{"compound": "HgS4TeZn4", "space_group": "Imm2, #44", "method": "TASK", "calculated Eg (direct) [eV]": 1.440}
{"compound": "N6Sr", "space_group": "P2_1/m, #11", "method": "LAK", "calculated Eg (direct) [eV]": 4.332}
{"compound": "AlGaMg4O7", "space_group": "P6_3/mmc, #194", "method": "ωB97X", "calculated Eg (direct) [eV]": 9.961}
{"compound": "OSiSr3", "space_group": "Pnma, #62", "system": "+2.25% shear strain between [010] and [001]", "method": "GGA-PBEsol", "calculated Eg (direct) [eV]": 0.271, "measured": "unstrained OSiSr3 (Pnma): band gap = 0.84 eV (powder, diffuse reflectance)"}
{"compound": "C3Ga3Sc", "space_group": "P6_3/mmc, #194", "method": "HSE", "calculated Eg (direct) [eV]": 2.473, "hole conductivity effective mass (directional harmonic mean) [m_0]": 0.365}
{"compound": "COS", "space_group": "R3m", "method": "HSE06+D3", "calculated Eg (direct) [eV]": 6.373}
{"compound": "tetragonal calcium titanium oxide perovskite", "system": "+2.4% uniaxial strain along [100]", "method": "DFT-LDA", "calculated Eg (direct) [eV]": 2.197, "measured": "unstrained CaTiO3 (orthorhombic perovskite, Pnma): smallest direct gap = 3.5 eV (Gamma-Gamma, approximate)"}
{"compound": "SbS2", "space_group": "C2/m", "method": "r2SCAN+D3(BJ)", "calculated Eg (direct) [eV]": 1.650}
{"compound": "CFN", "space_group": "I4mm, #107", "system": "at 4 GPa", "method": "r²SCAN", "calculated Eg (direct) [eV]": 6.894}
{"compound": "arsenic(III) sulfide (As2S3)", "space_group": "Pnma, #62", "method": "r2SCANh", "calculated Eg (direct) [eV]": 1.846, "measured": "As2S3 (phase not stated): smallest direct gap = 2.9 eV (single crystal, 10 K, strong direct-transition edge, optical absorption)"}
{"compound": "calcite-type ferric borate", "system": "+1% uniaxial strain along [0001]", "method": "r²SCAN", "calculated Eg (direct) [eV]": 1.656}
{"compound": "Cu2GeHgS2Te2", "space_group": "C2, #5", "method": "HSE", "calculated Eg (direct) [eV]": 0.655}
{"compound": "CaSiP2O8", "space_group": "C2/c", "system": "-1.2% uniaxial strain along [001]", "method": "r²SCAN", "calculated Eg (direct) [eV]": 6.798}
{"compound": "wurtzite zinc telluride", "system": "+2% uniaxial strain along [11-20]", "method": "HSE", "calculated Eg (direct) [eV]": 2.092, "hole conductivity effective mass (directional harmonic mean) [m_0]": 0.306, "elastic strain energy [meV atom⁻¹]": 1.836, "σ (uniaxial, tension positive) [GPa]": 1.242, "measured": "ZnTe (P63mc): band gap = 2.3 eV (nanostructure, micro-photoluminescence of single nanowires at room temperature); unstrained ZnTe (zincblende, F-43m): hole mass = 0.68 m_e (300 K)"}
{"compound": "KAg3CdC6N6", "space_group": "P312", "method": "HSE", "calculated Eg (direct) [eV]": 3.482}
{"compound": "Ge4Se3Te", "space_group": "Pm, #6", "method": "r²SCAN", "calculated Eg (direct) [eV]": 0.804}